Benchmark for CaRuO3 (Pnma)

Volume
- calculated, CHGNet 0.3.0 (machine-learned potential): 11.73 Å³/atom
- calculated, SevenNet-0 (machine-learned potential): 11.75 Å³/atom
- calculated, MACE-MPA-0 (machine-learned potential): 11.7 Å³/atom
- calculated, DFT (r2SCAN): 11.33 Å³/atom
- calculated, DFT (PBEsol): 11.09 Å³/atom
- calculated, DFT (PBE): 11.6 Å³/atom
- measured: 11.29 Å³/atom (diffraction)

Debye temperature
- calculated, DFT (r2SCAN): 573 K
- measured: 370 K (calorimetric, from low-temperature T^3 term, 3 to 10 K)

Band gap
- calculated, DFT (r2SCAN): 0.00 eV
- calculated, PBEsol+DMFT: 0.00 eV
- calculated, r²SCAN+rVV10: 0.00 eV
- calculated, HSE06+D3(BJ): 0.00 eV
- calculated, DFT (PBEsol): 0.00 eV
- calculated, MS-PBEl: 0.00 eV
- calculated, DFT (PBE): 0.00 eV
- calculated, hybrid DFT (HSE06): 0.00 eV
- calculated, HSEsol: 0.00 eV
- measured: 0 eV (a metal, no gap)

Curie-Weiss temperature
- calculated, DFT (r2SCAN): 674 K
- measured: -125 K (perovskite, magnetic susceptibility)
- measured: -138 K (perovskite)
- measured: -168.5 K (from a modified Curie–Weiss fit, on a polycrystal)